DFT results

According to r²SCAN, Ga_Sn (next to 3 S and 3 Se) in triclinic Pb3S4Se2Sn3 (P-1) (1 out of 9) (remark: doubtful: the cells may differ in a second way, such as a distortion that only some of them made, so their differences needn't come from the stated change) has an a of 4.232 Å, a lattice parameter b of 8.459 Å, a unit cell dimension c of 9.444 Å, an average distance from the dopant site to its 6 nearest neighbors of 2.868 Å and a volumetric strain based on volume per atom of 1.172 %.
According to PET-OMAD-S (machine-learned potential), a neutral Ba vacancy in BaMg2P2 (I4/mmm) (45-atom cell, from the pure elements) has an E_form of 4.04 eV.
At the r²SCAN level, a (10-10) film of La3CoAl3Si2 (about 12 Å thick (on the ordered crystal's own axes), with Lu for the outermost La) shows a work function Φ of 3.52 eV.
At the PET-OMat-S (machine-learned potential) level, monoclinic Pd2Pt2Sn (C2/m) shows a bulk modulus B of 175 GPa.
At the DFT-LDA level, Ag_Ta in wolframite-type gallium orthotantalate (1 out of 8) shows a calculated max. energy gap near EF of 2.493 eV and a calculated energy gap between occupied and unoccupied states of 0.647 eV. In the lab, undoped GaTaO4 (P2/c) shows a band gap of 4.61 eV (powder, diffuse reflectance).
According to HISS, the (1 0 0) facet of tetragonal P4Pd2Sr (I4/mmm) (film thickness 13.8 Å) has a valence band maximum below the vacuum level of 4.67 eV.
According to r²SCAN, the (1 0 0) facet of tetragonal Fe4Ge2Lu (P4_2/mnm) (film thickness 3.5 Å) (remark: doubtful: it includes the strain energy of another functional's geometry) has a specific surface energy of 1.72 J m⁻².
At the r²SCAN level, tetragonal GeHgRb2Se4 (I-42m) shows an a of 8.307 Å, a unit cell dimension c of 6.992 Å, a crystal density of 5.231 g/cc, an avg. NN distance rNN of 2.700 Å and a shortest interatomic contact of 2.387 Å.
At the DFT-LDA level, the (110) surface of Ba2SrMg (P4mm) (15.0 Å film) shows a work function Φ of 1.18 eV.
According to rVV10, neutral Cu_i in orthorhombic Se3TaTeW (Imm2) (24-atom supercell) has a density of states within about 0.4 eV of the Fermi energy of 0.329 states/eV per atom.
At the r2SCAN+SOC level, the (10-10) facet of trigonal CuPd2Sc3 (P-3m1) (film thickness 8.0 Å) shows a work function Φ of 3.41 eV.
At the GGA-PBEsol level, the (110) surface of Nb5Mo (P4/mmm) (4.6 Å film) shows a calculated band gap of 0.00 eV.
According to HSE, neutral V_Se (next to 2 Cd and 2 Zn) in orthorhombic ordered Cd0.75Zn0.25Se (Amm2) (32-atom supercell) has a calculated max. energy gap near EF of 1.610 eV and a calculated energy gap between occupied and unoccupied states of 1.610 eV.
At the optB88-vdW level, Sr substituting for Rb in RbAuC2 (P4/mmm) (1 in 8) (remark: doubtful: it includes the strain energy of another functional's geometry) shows an energy of substitution of -0.58 eV.
At the BEEF-vdW level, neutral Ir_Te in cubic AsIrTe (P2_13) (48-atom simulation cell, with respect to the elemental phases) (remark: doubtful: it includes the strain energy of another functional's geometry) shows an E_form of 2.81 eV.
According to HSE, neutral Zr_Al in hexagonal AlC2Ta2Zr (P6_3/mmc) (48-atom supercell) (remark: doubtful: the average over energy may be far from the value at the Fermi level itself, and can even change the other way) has a density of states within about 0.4 eV of the Fermi energy of 0.253 states/eV per atom.
At the BEEF-vdW level, Pt substituting for Al in ZnAl2O4 spinel (Fd-3m) (1 in 8) shows a M_tot per cell of 0.999 Bohr magnetons and a maximum atom-resolved spin moment of 0.579 Bohr magnetons.
According to r²SCAN, the (0 1 0) facet of monoclinic Pb5Se7Sn2 (C2/m) (film thickness 13.4 Å) has a valence band maximum below the vacuum level of 4.39 eV.
According to HSE, the (1 0 1) facet of tetragonal RuTa3W2 (P4/mmm) (film thickness 12.1 Å) (remark: doubtful: it includes the strain energy of another functional's geometry) has a specific surface energy of 3.55 J m⁻².
According to HSE, a (100) thin film of Co3Ru2 (~11 Å slab cut parallel to {211} of the cubic parent structure, with Ag occupying the outermost Ru sites) (remark: doubtful) has a work function Φ of 4.24 eV.
At the r²SCAN level, the (0 0 1) facet of monoclinic Ge3Mo2 (C2/m) (film thickness 8.0 Å) shows an avg. NN distance rNN of 2.562 Å, a height difference between the highest and lowest nuclei in the film of 6.724 Å and a shortest interatomic contact of 2.497 Å.
At the LDA (VWN) level, Y2PtAl (P4/mmm) shows a density of states within about 0.2 eV of the Fermi energy of 0.417 states/eV per atom and a mean magnitude of the group velocity on the Fermi surface of 4.738 10⁵ m/s.
At the r2SCAN+rVV10 level, Cl substituting for P in Ni3P (P1) (1 in 8) shows a density of states within about 0.4 eV of the Fermi energy of 0.675 states/eV per atom.
At the r²SCAN level, the (0 0 1) facet of tetragonal Ge4Ni (P4/nbm) (film thickness 10.4 Å) (remark: doubtful) shows a work function Φ of 4.68 eV.